crystal  symmetry  system  method  remark  result  observed
LiCdIn2  #216  -  DFT-PBEsol  -  formation energy -0.11 eV per atom  -
tantalum pentoxide (Ta2O5)  #65  +0.5% biaxial strain in the (100) plane  DFT-r2SCAN  -  volume 13.9 Å³ per atom  unstrained Ta2O5 (Pmmm): volume = 12.73 Å³/atom (diffraction)
hexagonal zinc sulfide  -  +0.75% uniaxial strain along [0001]  rev-vdW-DF2  -  uniaxial stress, positive in tension 0.693 GPa  -
iron selenide (FeSe)  #225  at 3 GPa  DFT-PBEsol  -  lattice constant a 4.970 Å; density 7.295 g/cm³; mean distance to the nearest neighbour 2.485 Å; mean distance from the Fe site to its 6 nearest neighbours 2.485 Å  FeSe (P4/nmm) at ambient pressure: density = 6.7 g/cm³ (300 K)
potassium bromide (KBr)  #225  on the lattice of KI  DFT-r2SCAN  -  bulk modulus 5 GPa  unstrained KBr (phase not stated): bulk modulus = 15.4 GPa (single crystal, 298 K, from cubic single-crystal elastic constants)
marcasite-type RuAs2  Pnnm  -  DFT (LDA)  -  bulk modulus 177 GPa  -
BaSnO2S  #123  -  RPBE  -  formation energy -1.51 eV per atom  -
TiMo2  Fmmm  +1.5% biaxial strain in the (010) plane  DFT-PBEsol  -  lattice constant a 3.164 Å; lattice constant b 4.449 Å; lattice constant c 13.32 Å; density 8.495 g/cm³; mean distance to the nearest neighbour 2.708 Å; shortest distance from Ti to its first shell of neighbours 2.730 Å  -
HfZr6TiN8  #10  -  DFT-r2SCAN  -  shortest distance from N to its first shell of neighbours 2.214 Å; longest distance from N to its first shell of neighbours 2.323 Å  -
Li2Fe2PAs  P4mm  -2.25% uniaxial strain along [001], other dimensions held  DFT-PBE  -  calculated band gap 0.00 eV  -
bismuth antimonide (BiSb)  #160  -  PBE0  -  calculated smallest direct gap 1.058 eV  -
GaN  P63/mmc  at 3 GPa  rVV10  -  change in volume -8.323 %  -
Co3Al5  #6  +2% biaxial strain in the (001) plane  DFT-PBEsol  -  volume 12.9 Å³ per atom  -
Al3In2P3Sb2  #8  -  PET-OMAD-S (machine-learned potential)  -  bulk modulus 61 GPa  -
La2Au4AgPb  #166  -  DFT-PBEsol  -  density of states within about 0.2 eV of the Fermi level 0.399 states/eV per atom  -
ZrTiCu2  #8  +1% uniaxial strain along [001]  MACE-MPA-0 (machine-learned potential)  -  volume 16.1 Å³ per atom  -
PdMn  #123  -  DFT-r2SCAN  not the ground state  volume 15.0 Å³ per atom  volume = 14.84 Å³/atom (diffraction)
Sn3GeSe4  -  2D slab  DFT-r2SCAN  doubtful  electron affinity 3.52 eV  -
CuAsCl4  C2/m  -  PET-OMAD-S+D3(BJ) (machine-learned potential)  -  lowest optical phonon at the zone centre (negative if imaginary) -89.96 cm⁻¹  -
W2Se3S  -  2D slab, +2% biaxial strain in its plane  DFT-r2SCAN  -  ionization energy 5.50 eV  -
InGa3O6  #148  R-3 order with 12% unlike pairs  DFT-PBEsol  -  volume 10.5 Å³ per atom  -
Cr3Mn3Zn2C2  #115  -  DFT-PBE  -  magnetic moment 1.10 μB per atom  -
InGaAl2O6  #146  +1.5% uniaxial strain along [11-20]  DFT-PBE  doubtful  hole mass (harmonic mean over directions) 1.696 m_e  -
rutile-type magnesium fluoride  -  +1.6% biaxial strain in the (001) plane, other dimensions held  DFT-PBE  -  energy relative to the unstrained cell 2.786 meV/atom; mean in-plane stress, positive in tension 3.084 GPa  -